First-principles data

C2SiW (P3m1, No. 156), external pressure of 8 GPa by PBEsol => density of states within about 0.4 eV of the Fermi level 0.324 states/eV per atom
Si8Ta7Zr (Pmmm, No. 47) by MACE-MPA-0 (machine-learned potential) (remark: without LO-TO splitting) => highest zone-center phonon 385 cm-1
O6Sr2TaTi (P4/mmm, No. 123) by r2SCAN => density of states within about 0.2 eV of the Fermi level 0.213 states/eV per atom
P2Pd3S8 (P-3m1, No. 164), -1% biaxial strain parallel to (0001) by PBE0@PBE => calculated band gap 3.24 eV [lab value: unstrained P2Pd3S8 (P-3m1): band gap 2.12 eV]
Ge2Ir3Mo3Si (P-6, No. 174) by LDA => formation energy -0.21 eV/atom
CdZnO2 (P-4m2), -1.2% biaxial strain in the (001) plane by PBEsol => lowest optical phonon at the zone centre (negative if imaginary) 89.64 cm⁻¹
LiNa2S6Sc3 (P2/m, No. 10), external pressure of 20 GPa by HSE06 => calculated band gap 0.30 eV
Ge2O5SnZn (P3m1, No. 156) by rev-vdW-DF2 => volume 14.9 Å³/atom
AlGaIn2N4 (P3m1, No. 156), uniaxially strained by -0.8% along [11-20] by PBEsol => hole mass (harmonic mean over directions) 0.261 m_e, energy relative to the unstrained cell 0.564 meV/atom, uniaxial stress, positive in tension -1.627 GPa
Co2RhRu (P3m1, No. 156) by PBEsol => volume 12.0 Å³/atom
15R-CSi, -1% biaxial strain parallel to (0001) by PBEsol => volume 10.2 Å³/atom [lab value: unstrained CSi (P3m1): volume 10.33 Å³/atom (diffraction)]
L12 Fe3Pt (Pm-3m), -2.4% biaxial strain in the (001) plane by PBE => density of states within about 0.2 eV of the Fermi level 1.107 states/eV per atom, mean Fermi velocity 3.128 10⁵ m/s, spin polarisation near the Fermi level -46.24 %, largest spin moment on one atom 2.663 μB [lab value: unstrained Fe3Pt (ordered fcc, Pm-3m): ordered moment 2.7 μB (for Fe)]
LiP5YZn6 (I4mm, No. 107) by PBE+D3(BJ) => volume 17.3 Å³/atom
CuO6Si2Sn (C2/c, No. 15) by r2SCAN => hole mass (harmonic mean over directions) 1.503 m_e, largest spin moment on one atom 0.687 μB
GeSi5Sn2 (Cm, No. 8) by PBEsol => lattice constant a 8.075 Å, lattice constant b 8.130 Å, lattice constant c 5.738 Å, density 3.971 g/cm³, mean distance to the nearest neighbour 2.441 Å, β of the conventional cell 90.24 °
Al2As4BGa (Pm, No. 6) by PBE => density 4.292 g/cm³, mean distance to the nearest neighbour 2.295 Å, lattice constant a 6.408 Å, lattice constant b 3.860 Å, lattice constant c 6.792 Å, β of the conventional cell 90.06 °
Hg3Zn5S8 (P3m1), +1% biaxial strain in the (0001) plane by Stillinger-Weber (force field) => energy relative to the unstrained cell 1.860 meV/atom, mean in-plane stress, positive in tension 1.375 GPa
Hf2O8SiTi (Cmm2, No. 35), +2% biaxial (100) strain at constant perpendicular cell length by PBE => mean in-plane stress, positive in tension 10.49 GPa
NbO4W (P-6m2, No. 187) by LDA => density of states within about 0.2 eV of the Fermi level 0.433 states/eV per atom
AlGaIn2O6 (Cm, No. 8), -2.4% biaxial strain parallel to (100) by LDA => electron effective mass 0.24 m_e
N3NbTaV (P-6, No. 174), -4.5% biaxial strain parallel to (0001) by PBE => volume 10.1 Å³/atom
GeSi4Sn5 (R3m, No. 160), -1% biaxial strain parallel to (11-20) by PBE => calculated band gap 0.00 eV
NiRu (P4/mmm, No. 123), at the lattice parameters of NiFe by PBE => magnetic moment 0.00 μB/atom
LiFe6SnGe3 (R3m), -1.6% biaxial strain in the (0001) plane by PBE => density of states within about 0.4 eV of the Fermi level 0.760 states/eV per atom, spin polarisation near the Fermi level -37.01 %, largest spin moment on one atom 2.052 μB, energy relative to the unstrained cell 5.888 meV/atom, mean in-plane stress, positive in tension -4.157 GPa